* PdNi3Ge4 (Pm), ε_[010] = +3%, uniaxial: GGA-PBE volume 15 Å^3/atom
* K3TaNb2O9 (Cm), +2% biaxial strain in the (100) plane: MACE-MPA-0 (machine-learned potential) volume 14 Å^3/atom
* HfTiO4 (I-4m2), under biaxial strain of +2.4% in the (001) plane: GGA-PBEsol volume 13 Å^3/atom
* Ti3V2Si3 (P63/mcm), -1% biaxial strain in the (10-10) plane: PET-OMAD-S (machine-learned potential) volume 14 Å^3/atom
* rock salt SnP (Fm-3m), ε_[001] = -3%, uniaxial: MACE-MPA-0 (machine-learned potential) volume 21 Å^3/atom
* fcc W: GGA-PBE volume 16 Å^3/atom [expt.: W (Im-3m): volume 15.85 Å³/atom (diffraction)]
* CaMnB4C4 (P4/m): MACE-MPA-0 (machine-learned potential) volume 10 Å^3/atom
* PdNi (R-3m), ε_[11-20] = -1.5%, uniaxial: SevenNet-l3i5 (machine-learned potential) volume 13 Å^3/atom
* Mo3WS8 (Imm2), -1% biaxial strain in the (010) plane: PET-OMat-S+D3(BJ) (machine-learned potential) volume 17 Å^3/atom
* PbSnO2 (R3m): GGA-PBE volume 19 Å^3/atom
* HgBi2TiO6 (P4mm), 4 GPa: DFT-LDA volume 14 Å^3/atom
* Hf2VTiO8 (Pmm2): GGA-PBEsol volume 10 Å^3/atom
* hcp Rh, ε_[11-20] = +2.4%, uniaxial: GGA-PBEsol volume 14 Å^3/atom [expt.: unstrained Rh (Fm-3m): volume 13.75 Å³/atom (diffraction)]
* Zn4Sn2SiGeO12 (R3), 10 GPa: SevenNet-0 (machine-learned potential) volume 10 Å^3/atom
* HgZn5Te6 (Cm), -3% biaxial strain in the (100) plane: PET-MAD-S 1.6+D3(BJ) (machine-learned potential) volume 28 Å^3/atom
* GeSi3 (R3m): MACE-MPA-0 (machine-learned potential) volume 21 Å^3/atom
* AlN (F-43m): PBE+D3(BJ) volume 10 Å^3/atom [expt.: AlN (P63mc): volume 10.43 Å³/atom (diffraction)]
* HfV4Bi9 (P4/n): GGA-PBE volume 25 Å^3/atom
* ZnCl2 (Pna2_1): DFT-LDA volume 22 Å^3/atom [expt.: ZnCl2 (P21/c): volume 25.33 Å³/atom (diffraction)]
* Sr2MnTeO6 (I4/m): GGA-PBEsol volume 13 Å^3/atom
* B2NP (P-6m2): PBE+D3(BJ) volume 12 Å^3/atom
* Cu4SnSiO8 (P2/m): GGA-PBE volume 11 Å^3/atom
* Ba2LaLi3O7 (Pmmm): PET-OMat-S (machine-learned potential) volume 14 Å^3/atom
* Ge2SiN4 (P2_1/m), ε_[100] = -2%, uniaxial: SevenNet-l3i5 (machine-learned potential) volume 12 Å^3/atom